When AlGaInSb3 [Pm] is calculated with PBEsol, the heat of formation is -0.09 eV atom⁻¹. We ran PBEsol on Ga4AlP2As3 [Cm] and found that its heat of formation is -0.37 eV atom⁻¹. When beta-quartz GeO2 is calculated with PBEsol (remark: doubtful: it includes the strain energy of another functional's geometry), the heat of formation is -1.60 eV atom⁻¹. Experiment gives GeO2 (phase not stated) a formation enthalpy of -580 kJ/mol (298 K). We ran PET-OMat-S (machine-learned potential) on β-AlLi [Fd-3m] and found that its heat of formation is -0.19 eV atom⁻¹. Measurements on it find a formation enthalpy of -48.6 kJ/mol, or -0.252 eV/atom (experimental value quoted from Barin's thermochemical tables). When CsK3Hg4Sb4 [P2/m] is calculated with SevenNet-0+D3(BJ) (machine-learned potential), the heat of formation is -0.37 eV atom⁻¹. When TiSi3O8 [Immm] is calculated with r²SCAN, the heat of formation is -2.95 eV atom⁻¹. When a sheet of Bi2Te2Se [R-3m] (1 layer) is calculated with rev-vdW-DF2 (remark: doubtful: it includes the strain energy of another functional's geometry), the heat of formation is -0.23 eV atom⁻¹. We ran PBEsol on MoCoSi [Pnma] (remark: doubtful: it includes the strain energy of another functional's geometry) and found that its heat of formation is -0.52 eV atom⁻¹. When In3Se2S [Cm] is calculated with optB88-vdW (remark: doubtful: it includes the strain energy of another functional's geometry), the heat of formation is -0.56 eV atom⁻¹. When a sheet of W2SSe3 [C2/m] (1 layer) is calculated with PBE+D3(BJ), the heat of formation is -0.54 eV atom⁻¹. We ran PBE+D3 on HgMgSe2 [P3m1] (remark: doubtful: it includes the strain energy of another functional's geometry) and found that its heat of formation is -0.70 eV atom⁻¹. When WTa [Cmm2] is calculated with PET-MAD-S 1.6 (machine-learned potential), the heat of formation is -0.04 eV atom⁻¹. We ran MACE-MPA-0 (machine-learned potential) on Mo3TaGe4Si4 [I4mm] and found that its heat of formation is -0.30 eV atom⁻¹. When Rh2O3(II)-type In2O3 is calculated with SevenNet-0 (machine-learned potential), the heat of formation is -1.58 eV atom⁻¹. Measurements on In2O3 (Ia-3) find a formation enthalpy of -222.47 kcal/mol (298 K). When Fe2Co3NiO8 [R-3m] is calculated with PBE (remark: doubtful), the heat of formation is -1.09 eV atom⁻¹. We ran PBE+D3(BJ) on AlGa5Sb3P3 [Cm] (remark: doubtful: it includes the strain energy of another functional's geometry) and found that its heat of formation is -0.22 eV atom⁻¹. We ran r²SCAN on SnCo3Mo3GeSi2 [Pm] and found that its heat of formation is -0.01 eV atom⁻¹. We ran PBE+D3(BJ) on 2H-TaS2 [P63/mmc] and found that its heat of formation is -1.19 eV atom⁻¹. In experiments on TaS2 (P63/mmc), the formation enthalpy is -354 kJ/mol (powder, Kubaschewski's thermochemical tables). We ran r²SCAN on TaScBa2O6 [Amm2] (remark: doubtful: it includes the strain energy of another functional's geometry) and found that its heat of formation is -3.44 eV atom⁻¹. When a 2D slab of Ge2Sb4SeTe7 [Cm] (number of layers: 1) is calculated with LDA, the heat of formation is -0.06 eV atom⁻¹. When GeBi2Te4 [R3m] is calculated with r²SCAN (remark: doubtful: it includes the strain energy of another functional's geometry), the heat of formation is -0.18 eV atom⁻¹. As measured, GeBi2Te4 (R-3m) has a formation enthalpy of -114 kJ/mol. We ran PET-MAD-S 1.6 (machine-learned potential) on a 2D slab of Ga4In4Se3STe4 and found that its heat of formation is -0.55 eV atom⁻¹. We ran BLYP on FeCuLi4Cl8 [C2/m] (remark: doubtful: it includes the strain energy of another functional's geometry) and found that its heat of formation is -1.44 eV atom⁻¹. We ran AM05 on Zr2TiN3 [P-3m1] (remark: doubtful: it includes the strain energy of another functional's geometry) and found that its heat of formation is -1.80 eV atom⁻¹. We ran PBEsol on TiZrSr2O6 [P4/mmm] and found that its heat of formation is -3.31 eV atom⁻¹. We ran LDA on AlGaIn2As2N2 [Pm] and found that its heat of formation is -0.31 eV atom⁻¹. We ran PBE on TiZr2HfSi4 [Pm] and found that its heat of formation is -0.86 eV atom⁻¹. When AlGa3As4 [Cm] is calculated with PBE (remark: doubtful: it includes the strain energy of another functional's geometry), the heat of formation is -0.36 eV atom⁻¹. When RuCoSi2 [P4/mmm] is calculated with PBE, the heat of formation is -0.50 eV atom⁻¹. We ran PBEsol on NiKRbF6 [F-43m] and found that its heat of formation is -2.23 eV atom⁻¹. We ran PET-OMAD-S (machine-learned potential) on GaAlIn8P6As4 [P1] and found that its heat of formation is -0.23 eV atom⁻¹. When Cu6Ni [C2/m] is calculated with PBEsol, the heat of formation is 0.00 eV atom⁻¹.